First-principles data

When a (010) slab of MnP-type platinum silicide (3.6 Å thick layer) is calculated with GGA-PBEsol, the electron work function is 5.0 eV. Experimentally, PtSi (Pnma) has a work function of 5.4 eV (approximate mid-value of reported values).
When orthorhombic Cd₂Be₂Se₃Te (Pmm2, orthorhombic) is calculated with PBE+D3(BJ), the m_e* is 0.13 m0.
When orthorhombic Ta₂AsP (Imm2, orthorhombic) is calculated with GGA-PBE (remark: without LO-TO splitting), the maximum zone-center phonon frequency (no LO-TO splitting) is 375 cm^-1.
When a 2D sheet of 4H-tin disulfide (3-layer slab) is calculated with PBE+D3(BJ), the cleavage energy E_cl is 0.3 J m⁻².
When a neutral nitrogen-site vacancy (V_N) (site 1 of 2) in β-diniobium nitride (niobium-rich, 27 atoms/cell) is calculated with PET-OMat-S (machine-learned potential), the ΔE_f is 0.5 eV.
We ran PBE+D3 on monoclinic Al₂HgSe₄ (C2, monoclinic) and found that its calculated bandgap energy is 1.6 eV.
When a neutral S-on-Se antisite in a sheet of Ga2SeS (32-atom cell) is calculated with GGA-PBE, the thickness excluding van der Waals radii is 4.937 Å, the average outward displacement of the defect's nearest neighbors is -0.028 Å and the maximum change in position of a host atom is 0.040 Å.
We ran GGA-PBEsol on magnesium incorporated on the silver sublattice (Mg_Ag) (site 4 of 4) in monoclinic SnIn₂Ag₉ (P2/m, monoclinic) (1/18 substitution) and found that its lattice parameter a is 5.902 Å, its length of lattice vector b is 4.133 Å, its unit-cell parameter c is 9.331 Å, its average bond length at the dopant site (12 nearest neighbors) is 2.953 Å and its lattice volume change on a per-atom basis is 0.614 %.
When a neutral Ge vacancy (site 8 of 9) in Ge3Si (Cm) (36-atom cell) is calculated with GGA-PBE, the average outward displacement of the defect's nearest neighbors is -0.248 Å and the maximum change in position of a host atom is 0.454 Å.
When a neutral oxygen interstitial defect (Oᵢ) in FeB-type hafnium monosilicide (Pnma, orthorhombic) (32-atom simulation cell) is calculated with GGA-PBEsol, the density of states within about 0.4 eV of the Fermi energy is 0.319 states/eV per atom.
We ran HSE06@PBE on a (100) slab of tetragonal zirconium dioxide (7.2 Å thick layer) and found that its ionization potential is 7.0 eV.
We ran PET-OMat-S (machine-learned potential) on a (11-20) slab of trigonal Ga₃P₂As (P3m1, trigonal) (5.8 Å thick layer) and found that its surface energy is 0.7 J m⁻².
We ran GGA-PBEsol on the (11-20) surface of Be3CdS3Se (R3m) (5.4 Å film) and found that its mean nearest-neighbor separation is 2.129 Å, its slab thickness d between the centres of the outermost atoms is 4.730 Å and its shortest interatomic distance is 2.022 Å.
We ran HSE06@PBE on carbon incorporated on the nitrogen sublattice (C_N) (site 2 of 8) in monoclinic SnGe₂Si₃N₈ (Pm, monoclinic) (6.25% C doping) and found that its calculated occupied-unoccupied gap is 2.032 eV, its total spin magnetic moment of the cell is 1 μ_B and its highest spin moment of any atom is 0.233 μ_B.
We ran GGA-PBEsol on a (010) film of TaNb3Ru4 (about 12 Å thick (on the ordered crystal's own axes)) and found that its calculated bandgap energy is 0.0 eV.
We ran GGA-PBEsol on orthorhombic CdPbCs₂BrCl₅ (Pmmm, orthorhombic) and found that its calculated bandgap energy is 1.0 eV.
We ran PBE+D3(BJ) on a 2D sheet of trigonal WSeTe (P-3m1, trigonal) (2-layer slab) and found that its cleavage energy E_cl is 0.6 J m⁻².
We ran GGA-PBE on the (110) surface of zinc-blende GaSb (F-43m) (17.6 Å film) and found that its ionization potential is 4.5 eV. Experimentally, it has an ionisation energy of 4.91 eV ((110) face).
We ran GGA-PBE on a (110) slab of tetragonal AlInN₂ (I-42d, tetragonal) (5.0 Å thick layer) and found that its electron affinity χ is 4.3 eV.
We ran PET-OMat-S (machine-learned potential) on luzonite-type InGa3P4 (P-43m) and found that its modulus of rigidity (Hill average) is 41.59 GPa, its E_Hill is 103.9 GPa, its energy of mixing ΔE_mix (reference states: InP and GaP, both in space group F-43m) is 20.10 meV atom⁻¹, its polycrystalline Poisson's ratio ν (Hill average) is 0.249, its empirically predicted hardness H_V is 6.279 GPa and its polycrystalline P-wave velocity is 5.450 km/s.
We ran GGA-PBE on neutral aluminum on the gallium site (Al_Ga) (site 1 of 2) in tetragonal GaAlP₂ (P-4m2, tetragonal) (24-atom simulation cell) and found that its average outward displacement of the defect's nearest neighbors is -0.005 Å and its maximum change in position of a host atom is 0.005 Å.
We ran RPBE on a neutral phosphorus-site vacancy (V_P) (site 2 of 6) in trigonal Al₅InP₆ (P3m1, trigonal) (48-atom simulation cell) (remark: doubtful: the moment doesn't fit the electron count, so bands are partly filled on this k-mesh) and found that its total spin magnetic moment of the cell is 0.556 μ_B and its highest spin moment of any atom is 0.036 μ_B.
We ran GGA-PBEsol on a neutral arsenic-site vacancy (V_As) in a sheet of arsenic selenide (As₂Se₃) (arsenic-rich, 30 atoms/cell) and found that its ΔE_f is 1.3 eV.
When a 2D sheet of monoclinic Mg₂BrCl₃ (C2/m, monoclinic) (2-layer slab) is calculated with HSE, the calculated smallest valence-to-conduction band gap at the same k-point is 6.762 eV.